Cd4ZnO5 (I4) was studied in hybrid DFT (HSE06), where its computed energy gap equals 1.1 eV. In the lab, Cd0.8Zn0.2O (alloy, Fm-3m) shows an optical gap of 2.52 eV (film, Optical gap). triclinic CuFeF5 (P-1, triclinic) was studied in hybrid DFT (HSE06), where its computed E_g^dir equals 5.08 eV. Within DFT (r2SCAN), orthorhombic Y2CuGe (Amm2, orthorhombic) is found to have a reflectance dip wavelength of 740 nm and a reflectance at the local minimum of the reflection spectrum of 43 %. Within DFT (r2SCAN), monoclinic CaEu2MoO6 (P21/c, monoclinic) is found to have a local magnetic moment on Eu of 6.46 μ_B and a local magnetic moment on Mo of 0.38 μ_B.